Calculated properties

Crystal, Symmetry, System, Theory, Remark, Result, experiment
In2AlN3, -, "(100) surface slab, ≈10-Å-thick layer with the outermost In substituted by Ga, indices in the ordered crystal's lattice basis", WC, -, ionization potential 5.58 eV, -
cubic KCd13, Fm-3c, "In_{Cd} (12-fold site), 1 in every 26 substituted", r²SCAN, doubtful: it includes the strain energy of another functional's geometry, substitution energy 0.28 eV, -
tetragonal MgZnO2(110) surface, P4/mmm, 12.7-Å-thick slab, HSE, -, calculated smallest direct gap 4.360 eV, "MgZnO2 (alloy, P63mc): band gap 4.5 eV (film)"
powellite (CaMoO4), -, "(001) slab, 8.7-Å-thick slab", GGA-PBE, -, ionization potential 7.50 eV, -
orthorhombic CaHfPt2(010) surface, Amm2, 5.1-Å-thick slab, GGA-PBEsol, doubtful: it includes the strain energy of another functional's geometry, surface energy 1.65 J/m2, -
hexagonal ZrRuV, P-62m, -, GGA-PBE, -, density 7.966 g/cm³; mean distance to the nearest neighbour 2.607 Å; lattice constant a 6.431 Å; lattice constant c 4.247 Å; mean distance from V to its 9 nearest neighbours 2.720 Å, -
orthorhombic HfZrO4, Pmmm, -, GGA-PBEsol, -, static dielectric constant 30.4, "Hf0.5Zr0.5O2 (alloy, Pca21): static permittivity 36 (10 nm film, 1 kHz, zero bias, oxygen-rich (10 s ozone dose), ferroelectric, small-signal capacitance)"
MgHg2S2Se, P3m1, "(11-20) surface, 8.5 Å film", HSE06@PBE, -, ionization potential 6.47 eV, -
monoclinic BiSbTe3, C2/m, "two-dimensional (2D) nanosheet, N = 2 layers", PBEsol+D3, -, electron affinity 4.21 eV, -
orthorhombic PbSnS2(010) surface, Amm2, 6.1-Å-thick slab, r²SCAN, -, mean distance to the nearest neighbour 2.543 Å; distance between the film's outermost nuclei 3.962 Å; shortest distance between two atoms 2.361 Å, -
hexagonal NbSe2, P6_3/mmc, "two-dimensional (2D) nanosheet, N = 2 layers", optB88-vdW, -, density of states within about 0.2 eV of the Fermi level 0.929 states/eV per atom, -
KLaZrSnO6, I4/mmm, -, SevenNet-0 (machine-learned potential), doubtful: the cell and its end members may not have kept one structure, energy of mixing from KLaSn2O6 and KLaZr2O6 in the P4/mmm structure -24.36 meV/atom, -
orthorhombic W2MoReS8, Pmm2, -, PBE+D3(BJ), -, density of states within about 0.4 eV of the Fermi level 0.232 states/eV per atom, -
hexagonal BaAl2P2, P6_3/mmc, "Ge_{P}, 1 in every 12 substituted", GGA-PBE, -, density of states within about 0.4 eV of the Fermi level 0.154 states/eV per atom, -
B1 NbC(001) surface, -, 9.0-Å-thick slab, r²SCAN, doubtful: it includes the strain energy of another functional's geometry, surface energy 1.52 J/m2, NbC (Fm-3m): mean surface energy 2.35 J/m²
CdHgTe2, R3m, "(11-20) surface, 9.2 Å film", LAK, -, electron affinity 3.92 eV, -
hexagonal WRh3(0001) surface, P6_3/mmc, 8.7-Å-thick slab, DFT-LDA, -, density of states within about 0.2 eV of the Fermi level 1.102 states/eV per atom, -
rhombohedral InGaSSe, R3m, "two-dimensional (2D) nanosheet, N = 2 layers", PBE+D3, -, calculated smallest direct gap 1.221 eV, -
monoclinic Nb3TaAl8, Cm, -, GGA-PBE, doubtful: it includes the strain energy of another functional's geometry, formation energy -0.31 eV/atom, -
MoNbS2Se2, P3m1, "neutral Nb-on-Mo antisite, 24-atom cell", PBE+D3(BJ), doubtful, density of states within about 0.4 eV of the Fermi level 0.514 states/eV per atom, -
anti-CdI2-type Ta2C(10-10) surface, -, 5.4-Å-thick slab, GGA-PBEsol, -, surface energy 3.84 J/m2, -
Mg2CdZnO4, Amm2, -, r²SCAN, -, lattice constant a 3.323 Å; lattice constant b 7.875 Å; lattice constant c 8.216 Å, -
MnNiP, Pnma, "(010) surface, 3.4 Å film", DFT-LDA, -, density of states within about 0.2 eV of the Fermi level 0.697 states/eV per atom; spin polarisation near the Fermi level -4.78 %; largest spin moment on one atom 3.667 μB, -
MnTe2, Pa-3, -, GGA-PBE, -, density of states within about 0.4 eV of the Fermi level 0.723 states/eV per atom; spin polarisation near the Fermi level -22.70 %; largest spin moment on one atom 3.288 μB, "ordered moment 5 μB (pyrite, for Mn)"
cubic Li3Au, Fm-3m, "Va_{Li}^× (next to 4 Au and 4 Li), Au-rich case, periodic cell with 32 atoms", GGA-PBEsol, -, formation energy 0.09 eV, -
rhombohedral Mg2GeSiO6, R3, "Va_{Mg}^× (site 1 of 2), 40-atom simulation cell, with respect to the elemental phases", DFT-LDA, doubtful: it includes the strain energy of another functional's geometry, formation energy 9.37 eV, -
Sr3Hg2, P4/mbm, -, GGA-PBE, -, volume 37.3 Å³/atom, -
hexagonal NbMoSe4, P-6m2, "Va_{Mo}^×, periodic cell with 24 atoms", GFN1-xTB (tight binding), doubtful: it relaxed to a cell whose proportions differ from the given one's by over 8%, density of states within about 0.4 eV of the Fermi level 0.850 states/eV per atom, -
rhombohedral Ge3C(11-20) surface, R3m, 3.6-Å-thick slab, GGA-PBE, doubtful: it includes the strain energy of another functional's geometry, surface energy 0.40 J/m2, -
MgAgAs-type ScAuSn(110) surface, -, 11.3-Å-thick slab, GGA-PBEsol, -, mean distance to the nearest neighbour 2.740 Å; distance between the film's outermost nuclei 9.561 Å; shortest distance between two atoms 2.649 Å, -
hexagonal MoWS4, P-6m2, "Va_{Mo}^×, periodic cell with 24 atoms", PBEsol0, "doubtful: the moment doesn't fit the electron count, so bands are partly filled on this k-mesh", net spin moment of the cell 1.5 μB; largest spin moment on one atom 0.184 μB, -
CaReH9, P63/mmc, -, r²SCAN, doubtful: it includes the strain energy of another functional's geometry, formation energy -0.27 eV/atom, -